Computed values

compound; space group; case; experiment; functional; remark; volume [Å³ per atom]
monoclinic HfZr2B2; No. 12; -; -; GGA-PBEsol; doubtful: it relaxed to a cell whose proportions differ from the given one's by over 8%; 16.4
rhombohedral FrPtF6; No. 166; (0001) in-plane biaxial strain of +2%; -; GGA-PBEsol; doubtful: two programs disagree under PBEsol; 19.8
trigonal NaAgZnS2; No. 156; -; -; BEEF-vdW; -; 21.1
orthorhombic Ga3BP4; No. 38; -; -; SG4; -; 17.6
CaScZn4; Pmmm; -; -; LDA; -; 17.5
cubic AlN (aluminum nitride); No. 225; -; AlN (P63mc): volume 10.43 Å³/atom (diffraction); HSE; -; 8.2
monoclinic SbN (antimony nitride); No. 12; -; -; r2SCAN+D3(BJ); -; 30.7
trigonal HfSn3S3Se5; No. 156; -; -; LDA; -; 23.4
tetragonal BaV2P2; No. 139; -; -; PET-OMat-S (machine-learned potential); -; 20.0
tetragonal ScPt6Cu; No. 123; -; -; r2SCAN+SOC; -; 15.1
Pb5Sn2S5Se2; R3m; -; -; GGA-PBEsol; -; 25.9
orthorhombic FeAl (iron monoaluminide); No. 74; at 4 GPa; FeAl (Pm-3m) at ambient pressure: volume 12.32 Å³/atom (diffraction); AM05; doubtful; 11.8
monoclinic Ti2BiSbAs2; No. 8; -; -; LDA; -; 18.9
rhombohedral Mg3Zr2; No. 166; (0001) in-plane biaxial strain of +2%; -; PET-MAD-S 1.6 (machine-learned potential); -; 24.1
monoclinic CdSbO2I; No. 11; -; -; GGA-PBEsol; -; 20.4
orthorhombic TiZr2N; No. 71; -; -; PET-MAD-S 1.6 (machine-learned potential); -; 17.1
tetragonal RhSn2; No. 140; -; volume 19.37 Å³/atom (diffraction); HISS; -; 19.1
trigonal In3Al3P2Sb4; No. 156; -; -; N12; -; 28.3
ScInN2; R3m; -0.75% uniaxial strain along [0001]; -; r²SCAN; -; 15.0
tetragonal La3RuZn2; No. 123; (001) in-plane biaxial strain of -2.4%; -; HSE; -; 24.9
hexagonal Ca2Cu2SbAs; No. 187; -; -; r2SCAN+D3(BJ); -; 21.1
rock-salt SnSe; Fm-3m; -1.2% uniaxial strain along [110]; unstrained SnSe (Fm-3m): volume 27.27 Å³/atom (diffraction); PET-OMAD-S (machine-learned potential); -; 26.2
tetragonal BeOsGe; No. 107; -; -; LDA; -; 11.8
trigonal WMoS3Se; No. 156; at 4 GPa; -; LDA; -; 16.5